First-principles data

Compound	Space group	Case	Functional	Remark	Result	experiment
ScIr$_2$Al	Fm$\bar{3}$m	-	PET-MAD-S 1.6 (machine-learned potential)	-	G$_{VRH}$ 109.1 GPa; E$_{Hill}$ 276.0 GPa; C$_{11}$ 340.9 GPa; C$_{12}$ 122.8 GPa; C$_{44}$ 109.2 GPa; isotropic Poisson ratio (VRH) 0.265	-
NiAg6	I4/mmm	-	MACE-MPA-0 (machine-learned potential)	-	lowest zone-centre optic mode frequency (negative when imaginary) 47.10 cm^-1	-
Mn$_4$Co$_3$Pt	P4/mmm	on the lattice of Mn4Co3Ni	DFT (LDA)	-	computed band gap E$_g$ 0.00 eV	-
HfIrGa5	P4/mmm	-	r2SCAN+D3(BJ)+SOC	-	E$_{form}$ -0.44 eV per atom	-
NbV2Sn6	C222	-	optB88-vdW	doubtful: it includes the strain energy of another functional's geometry	E$_{form}$ 0.11 eV per atom	-
La$_2$RuScSe$_6$	Fm$\bar{3}$m	at 1 GPa	MS2	-	density of electronic states g(E) within roughly 0.2 eV on either side of the Fermi level 0.472 states/eV per atom	-
Sc$_5$Ni	C2/m	at 4 GPa	DFT (LDA)	-	density of electronic states g(E) within roughly 0.2 eV on either side of the Fermi level 1.321 states/eV per atom	-
GaAl6Sb4As3	R3m	-	DFT-PBEsol	-	volume per atom 26.4 Å^3/atom	-
MgTiBr$_6$	R$\bar{3}$	-	DFT-PBEsol	without LO-TO splitting	highest phonon wavenumber at q = 0 (without LO–TO splitting) 264 cm^-1	-
In2W3O12	Pbcn	+3% biaxial strain in the (001) plane, other dimensions held	DFT-HSE06	-	computed band gap E$_g$ 5.84 eV	-
Ca$_2$ZrSnO$_6$	Pmm2	on the lattice of Pb2ZrSnO6	HISS	-	computed smallest direct gap 5.559 eV	-
Na2Nb2Se3O	P3m1	-	DFT-PBEsol	doubtful	direction-averaged hole mass m$_h$ (harmonic mean) 0.934 m_e	-
Ta$_5$Mn$_3$	P4/mmm	+0.75% uniaxial strain along [001]	MACE-MPA-0 (machine-learned potential)	-	volume per atom 15.4 Å^3/atom	-
La$_6$BiSe$_8$	Fm$\bar{3}$m	-	DFT-r2SCAN	-	B$_0$ 61 GPa	-
Cs$_2$ZnSi	Cmcm	-	DFT-HSE06	-	E$_{form}$ 0.00 eV per atom	-
FeNbF$_6$	Fm$\bar{3}$m	at 6 GPa	PET-OMat-S (machine-learned potential)	-	volume per atom 15.9 Å^3/atom	FeNbF6 (R-3) at ambient pressure: volume = 14.92 Å³/atom (diffraction)
LiYbPb	P-6m2	-	DFT-r2SCAN	-	density of electronic states g(E) within roughly 0.2 eV on either side of the Fermi level 0.329 states/eV per atom	-
Hf$_4$ZrS$_{10}$	C2/m	+1.5% shear strain between [010] and [001]	GW (G₀W₀@PBEsol)	-	computed band gap E$_g$ 1.77 eV	-
NbRu$_5$PtAl$_5$	I$\bar{4}$m2	-	MS0	-	E$_{form}$ -0.89 eV per atom	-
C4H11NO2Te	Pmn21	-	rVV10	-	computed band gap E$_g$ 2.03 eV	-
lithium niobate-type MgTiO$_3$	-	-2% biaxial strain in the (0001) plane	AM05	-	computed smallest direct gap 3.687 eV	unstrained MgTiO3 (geikielite, R-3): band gap = 3.7 eV
V8Hg	I4/mmm	-	PBEsol+DMFT	-	long-time d-shell moment in the paramagnet (maximum over sites) 0.292 μ_B; max. d-shell μ$_{inst}$ 1.941 μ_B; quasiparticle mass renormalisation 1.327	-
W2VSnS8	Imm2	-2.25% biaxial strain in the (010) plane, other dimensions held	HSE12s	-	highest spin moment of any atom 1.624 μ_B	-
CO$_2$	P4$_2$/mnm	-	vdW-DF-cx	-	conduction-band effective mass 0.75 m_e	-